DFT results

We ran DFT-r2SCAN on MgZn2-type ZrOs<sub>2</sub> and found that its volume is 16.7 Å³/atom. As measured, ZrOs2 (P63/mmc) has a volume of 16.57 Å³/atom (diffraction).